DFT results

RbBiGeS4 (#14), structure relaxed with r2SCAN+rVV10
functional: r²SCAN with spin-orbit coupling
theoretical electronic band gap: 1.76 eV
observed: RbBiGeS4 (monoclinic): band gap = 2.23 eV

TbMnO3 (#62)
functional: B3LYP
remark: 4f levels left out
theoretical electronic band gap: 3.17 eV
observed: smallest direct gap = 1.7 eV (single crystal, 295 K, ellipsometry)

NaI (#225)
functional: HSE06 hybrid DFT
theoretical electronic band gap: 4.62 eV
observed: band gap = 5.9 eV (at an uncertain temperature)

pyrite-type PtAs2, based on the r2SCAN crystal structure
functional: HSE06 hybrid DFT
theoretical electronic band gap: 0.62 eV
observed: band gap = 0.8 eV (thermal gap)

InBr (#63)
functional: HSE06+D3
theoretical electronic band gap: 1.23 eV
observed: band gap = 2.13 eV (an indirect exciton gap, at 2 K, by wavelength-modulated absorption, on a single crystal)

Tb4GaSbS9 (#41), based on the r2SCAN crystal structure
functional: LAK
remark: 4f levels left out
theoretical electronic band gap: 2.85 eV
observed: band gap = 2.44 eV (orthorhombic)

BaFeSi4O10 (#130)
functional: r²SCAN+U
theoretical electronic band gap: 3.62 eV

Magnéli phase V4O7
functional: r²SCAN+U
theoretical electronic band gap: 0.28 eV
observed: band gap = 0.15 eV

CuFeS2 (I-42d)
functional: HSE06 hybrid DFT
theoretical electronic band gap: 1.61 eV
observed: band gap = 0.53 eV

CdI2-type CoBr2, cell and atomic positions from r²SCAN+U+rVV10
functional: G0W0 from HSE06
theoretical electronic band gap: 4.94 eV
observed: CoBr2 (P-3m1): band gap = 3.0 eV (film, 1 layer, scanning tunnelling spectroscopy)

WCl6 (R-3)
functional: r²SCANh
theoretical electronic band gap: 2.61 eV

CaTa2O6 (Pnma)
functional: DFT (PBE)
theoretical electronic band gap: 3.57 eV
observed: CaTa2O6 (phase not stated): band gap = 4.0 eV

NaV2O4 (#15)
functional: PBE+D3
theoretical electronic band gap: 0.00 eV

BaFe12O19 (#194), structure from r2SCAN with a Hubbard U correction
functional: HSE06 hybrid DFT
theoretical electronic band gap: 2.68 eV

NaCrSi2O6 (#15)
functional: HSE06 hybrid DFT
theoretical electronic band gap: 4.82 eV

monoclinic WO2 (#14)
functional: PBE+U
theoretical electronic band gap: 0.62 eV